WMo3S8 [Imm2] (+2.4% biaxial strain in the (010) plane, other dimensions held) was studied in GFN1-xTB (tight binding) (remark: doubtful: it relaxed to a cell whose proportions differ from the given one's by over 8%), where its me* equals 0.78 m₀.

Experimentally, ZnSe (F-43m) has an electron mass of 0.13 m_e. wurtzite ZnSe [P63mc] was studied in GLLB-SC, where its me* equals 0.12 m₀.

Within DFT-r2SCAN, β-Zr₂N₂S is found to have a me* of 0.43 m₀.

Within DFT-r2SCAN, Li₂SbNbO₆ [R3̄] (under uniaxial strain of +2% in the [112̄0] direction) (remark: doubtful) is found to have a me* of 0.71 m₀.

When Nb2O5 (α) is measured, the electron mass is 4 m_e (oxygen-deficient, n-type, Seebeck effect). Within DFT-PBE, Nb2O5 [Pmm2] is found to have a me* of 0.58 m₀.

Within optB86b-vdW, TaPb₂ScO₆ [P4/mmm] (remark: doubtful) is found to have a me* of 0.45 m₀.

ZnCdS2O8 [Amm2] was studied in PBEsol+D3(BJ), where its me* equals 0.41 m₀.

Li2TiTeO6 [R3] was studied in DFT-PBEsol, where its me* equals 0.95 m₀.